crystal, space group, system, functional, remark, result, expt.
OPtSe, "P3m1, #156", keeping the PtOTe lattice, LAK, doubtful: the gap is so narrow that the bands may be crossed or inverted, theoretical VBM–CBM gap 0.14 eV, -
PdPb4, Ccce, -0.5% uniaxial strain along [010], MACE-MPA-0 (machine-learned potential), -, average volume per atom 28.5 Å^3/atom, -
Ba2H3NO6, "P-62m, #189", "(0001) plane strained biaxially by +3.6%, remaining dimensions unchanged", SevenNet-0 (machine-learned potential), -, strain energy per atom 11.04 meV per atom; average in-plane stress (tensile positive) 3.215 GPa, -
CdGeMgO6Si, "R3, #146", -, PBEsol, -, average volume per atom 10.1 Å^3/atom, -
ScAlO3, R32, +1% uniaxial strain along [0001], rigid-ion Morse (force field), -, average volume per atom 10.1 Å^3/atom, "unstrained ScAlO3 (Pnma): volume = 9.30 Å³/atom (293 K, diffraction)"
CuO2Sn, "P4mm, #99", -, WC, -, density of states within about 0.2 eV of the Fermi energy 0.389 states/eV per atom; mean carrier speed at the Fermi energy 3.512 10⁵ m/s, -
Fe2K2O3, "I2_13, #199", -, PBE+U, -, magnetization M 0.00 μB/atom, -
AlAs4Ga2In, "Pm, #6", +2.4% [010] uniaxial strain, PBEsol, -, effective mass of electrons 0.03 m0, -
NbZrO4, P-4m2, -1.5% biaxial strain in the (110) plane, PBEsol, -, density of states within about 0.2 eV of the Fermi energy 0.631 states/eV per atom, -
SrGaSi2, P4/mmm, at 0.5 GPa, MS2, doubtful, mean carrier speed at the Fermi energy 6.401 10⁵ m/s, -
Ce2O6PbSn, "R3, #146", +1% isotropic strain within the (0001) plane, PBEsol, -, strain along the (0001) plane normal -0.907 %, -
Mg5CuO6, Cm, -, SevenNet-0 (machine-learned potential), -, softest optical mode frequency at q = 0 (negative if unstable) 103.5 1/cm, -
rock-salt vanadium monocarbide, -, pressure: 3 GPa, PET-OMAD-S (machine-learned potential), -, longitudinal wave speed cL in a polycrystal 9.520 km/s; shear sound speed (polycrystalline) 5.509 km/s; Debye temperature from elastic wave velocities 887.6 K, -
Al4SSe3, "P3m1, #156", -, rVV10, -, theoretical Eg (direct) 2.151 eV, -
AlGaN2, "P3m1, #156", -, rSCAN, -, theoretical VBM–CBM gap 3.19 eV, -
double perovskite Ba2CaO6Te, -, pressure: 6 GPa, PBE, -, "softest optical mode frequency at q = 0 (negative if unstable) -53.05 1/cm; relative permittivity εr (electronic contribution, averaged over directions) 3.990", -